PBEsol+D3(BJ) predicts that NaAg2AlF6 (space group Fm-3m) (at 1.5 GPa) has a hole mass (harmonic mean over directions) of 3.459 m_e.

r2SCAN gives the indium cobalt gallium fluoride InCoGaF6 (space group C2) an energy of formation of -2.42 eV/atom.

r2SCAN predicts that CrMo2SiN2 (space group P4mm) has a density of states within about 0.2 eV of the Fermi level of 0.461 states/eV per atom.

In the lab, C12H24MnN6O2S4 (P21/c) shows a volume of 10.80 Å³/atom (200 K, diffraction). rVV10 gives C12H24MnN6O2S4 (space group P21/c) a volume of 10.4 Å³/atom.

PET-OMAD-S+D3(BJ) (machine-learned potential) predicts that Sn3SiS4Se4 (space group P2/m) (under biaxial strain of -0.75% in the (100) plane) (remark: doubtful: it relaxed to a cell whose proportions differ from the given one's by over 8%) has an energy relative to the unstrained cell of 1.243 meV/atom and a mean in-plane stress, positive in tension of -1.212 GPa.

PBEsol gives V6C3B (space group R3) a volume of 10.2 Å³/atom.

r2SCAN gives Rb2Sn3Te5 (space group C2/m) an elastic Debye temperature of 126.9 K.

LDA (VWN) predicts that the indium bismuth sulfide InBiS2 (space group R-3m) (under biaxial strain of +0.8% in the (0001) plane) has a density of states within about 0.2 eV of the Fermi level of 0.148 states/eV per atom.